Sn2TiS4Se2 (No. 164) (-1.6% biaxial strain in the (0001) plane) was studied in PBE+D3(BJ), where its V/N equals 21.7 Å^3/atom.

Within LDA, calcite-type CoCO3 (no spin) is found to have a V/N of 7.9 Å^3/atom. Experiment gives CoCO3 (R-3c) a volume of 9.37 Å³/atom (diffraction).

Ba2EuGe2 (P43212) was studied in PBE+U, where its V/N equals 33.2 Å^3/atom.

Within r2SCAN, CuNi7 (Fm-3m) is found to have a V/N of 10.6 Å^3/atom.

Within GFN1-xTB (tight binding), zinc-blende InAs (+2% biaxial strain in the (001) plane) is found to have a V/N of 28.4 Å^3/atom. As measured, unstrained InAs (F-43m) has a volume of 27.79 Å³/atom (diffraction).

ScTaB4 (Pmmm) (-1% biaxial strain in the (001) plane) was studied in PET-OMAD-S (machine-learned potential), where its V/N equals 9.1 Å^3/atom.

alpha-BeCl2 (Ibam) (-1% biaxial strain in the (100) plane) was studied in rVV10, where its V/N equals 21.4 Å^3/atom. Experiment gives unstrained BeCl2 (Ibam) a volume of 22.58 Å³/atom (diffraction).

MoTa4C5 (No. 166) (+0.75% biaxial strain in the (10-10) plane) was studied in PBEsol, where its V/N equals 10.9 Å^3/atom.

Within PET-OMat-S (machine-learned potential), HgMnPb2O4 (No. 123) (at 7.5 GPa) is found to have a V/N of 15.7 Å^3/atom.

Sb2TaOsO8 (No. 82) was studied in PBE, where its V/N equals 13.0 Å^3/atom.

GaAgSSe (No. 160) was studied in rev-vdW-DF2, where its V/N equals 20.7 Å^3/atom.

NbMgO3 (No. 221) was studied in CHGNet 0.3.0 (machine-learned potential), where its V/N equals 13.1 Å^3/atom.

NiTiSi2 (No. 123) (-1.5% biaxial strain in the (001) plane) was studied in PBE, where its V/N equals 12.6 Å^3/atom.

Within PBE, TiSiC2 (No. 186) is found to have a V/N of 11.8 Å^3/atom.

Sr3Ti2SnO9 (P4/mmm) was studied in rigid-ion Morse (force field), where its V/N equals 12.5 Å^3/atom.

SnSi2Ge3 (P3m1) (+2% biaxial strain in the (0001) plane) was studied in GFN1-xTB (tight binding), where its V/N equals 25.3 Å^3/atom.

Within MACE-MPA-0 (machine-learned potential), InAuTe2 (No. 187) (at 2 GPa) is found to have a V/N of 34.1 Å^3/atom.

InAgO (Cmme) was studied in PBEsol, where its V/N equals 17.9 Å^3/atom.

Within SevenNet-l3i5 (machine-learned potential), Nb2PbCaO6 (No. 38) (-3% uniaxial strain along [100]) is found to have a V/N of 13.5 Å^3/atom.

GaInO3 (No. 167) was studied in PBEsol, where its V/N equals 10.8 Å^3/atom. Experiment gives GaInO3 (P63/mmc) a volume of 11.42 Å³/atom (diffraction).

Within PBEsol, Nb3Ti2N5 (No. 12) (+1% uniaxial strain along [100]) is found to have a V/N of 10.1 Å^3/atom.

Within r2SCAN, Be4CdS5 (No. 160) is found to have a V/N of 16.4 Å^3/atom.

NiCoF4 (No. 65) was studied in LDA+U, where its V/N equals 10.7 Å^3/atom.

Within rev-vdW-DF2, gamma-GaSe (No. 160) (+1.2% biaxial strain in the (0001) plane) is found to have a V/N of 25.3 Å^3/atom. Experiment gives unstrained GaSe (P63/mmc) a volume of 24.13 Å³/atom (diffraction).